Crystal	Space group	System	Method	Remark	Highest optical phonon frequency at Γ [cm⁻¹]	expt.
Ge3Sn	P6_3mc, #186	-	DFT-PBE	without LO-TO splitting	252	-
Ba2SeS	P4/mmm, #123	-	DFT (r2SCAN)	without LO-TO splitting	151	-
TiCdO3	R-3, #148	using the MgTiO3 cell parameters	DFT-PBE	without LO-TO splitting	769	unstrained TiCdO3 (R-3): highest zone-centre phonon 694 cm⁻¹ (powder, Raman spectroscopy)
NbTi3Si8	Cm, #8	-	PET-MAD-S 1.6 (machine-learned potential)	without LO-TO splitting	463	-
NbMnP2	P-3m1, #164	-	PET-OMat-S (machine-learned potential)	without LO-TO splitting	355	-
rocksalt NaBr	Fm-3m, #225	+1% strain applied along the [001] axis	PBEsol+D3(BJ)	without LO-TO splitting	160	NaBr (Fm-3m): highest zone-centre phonon 135 cm⁻¹ (film, far-infrared transmission)
AlAuCs2I6	P4/mmm, #123	-	MACE-MPA-0 (machine-learned potential)	without LO-TO splitting	268	-
LiSbF4	R-3m, #166	-	DFT-PBE	without LO-TO splitting	438	-
Hg3S2Te	P3m1, #156	-	DFT (LDA)	without LO-TO splitting	278	-
InAl3SbAs3	R3m	-	MACE-MPA-0 (machine-learned potential)	without LO-TO splitting	340	-
TiSi2	Fm-3m, #225	-	vdW-DF-cx	without LO-TO splitting	302	-
In6P5As	C222, #21	-2.4% (001) biaxial strain, out-of-plane dimension fixed	DFT (r2SCAN)	without LO-TO splitting	354	-
Cd3PBi	Cmme, #67	-	PET-OMat-S (machine-learned potential)	without LO-TO splitting	277	-
Sn2Au3Ni3	P-6m2, #187	-	MACE-MPA-0 (machine-learned potential)	without LO-TO splitting	178	-
InGaS2	R3m	-	PBE+D3(BJ)	without LO-TO splitting	323	-
Al4P3As	Amm2, #38	-	GFN1-xTB (tight binding)	without LO-TO splitting	385	-
HfSiSe	P4/nmm	+1% biaxial strain in the (001) plane	DFT-PBEsol	without LO-TO splitting	336	-
AlCu2Ru	Fm-3m, #225	-	PET-OMat-S (machine-learned potential)	without LO-TO splitting	266	-
Si3Ge5	Pmm2	-1.5% biaxial strain in the (100) plane	DFT (r2SCAN)	without LO-TO splitting	488	-
cubic TaKO3	-	+1% (001) biaxial strain	DFT-PBE	without LO-TO splitting	507	unstrained TaKO3 (cubic perovskite, Pm-3m): highest zone-centre phonon 838 cm⁻¹ (295 K, infrared reflectance)
Al2Ga2PSb3	P-4m2, #115	-	DFT-PBE	without LO-TO splitting	340	-
InKSTe	Pmm2, #25	-	PET-OMAD-S (machine-learned potential)	without LO-TO splitting	273	-
rutile SnO2	-	-	SevenNet-l3i5+D3(BJ) (machine-learned potential)	without LO-TO splitting	744	highest zone-centre phonon 776 cm⁻¹ (rutile, single crystal, B2g, Raman)
antiperovskite Ca3SnO	Pm-3m	+1.5% uniaxial strain along [001]	DFT (LDA)	without LO-TO splitting	332	-
Y4As2S3	P-6m2	-	DFT (r2SCAN)	without LO-TO splitting	376	-
Sn2Ge5Si5	P3m1	-	MACE-MPA-0 (machine-learned potential)	without LO-TO splitting	387	-
SnSiC2	P-4m2	-	MACE-MPA-0 (machine-learned potential)	without LO-TO splitting	637	-
SrInH3	Pm-3m, #221	-	DFT-PBEsol	without LO-TO splitting	509	-
CSi2N4	P2_1/m, #11	uniaxial ε_[010] = +2%, ε_⊥ = 0	GFN1-xTB (tight binding)	without LO-TO splitting	1081	-
hexagonal diamond Si	P63/mmc	-0.5% biaxial strain in the (10-10) plane	DFT-PBEsol	without LO-TO splitting	509	unstrained Si (4-layer polytype, P63/mmc): highest zone-centre phonon 516 cm⁻¹ (powder, Raman at room temperature)
SnGeO4	Cmmm	at 2.5 GPa	rev-vdW-DF2	without LO-TO splitting	759	-
AlTlCu	Fmmm, #69	-	PET-MAD-S 1.6 (machine-learned potential)	doubtful: it relaxed to a cell whose proportions differ from the given one's by over 8%; without LO-TO splitting	412	-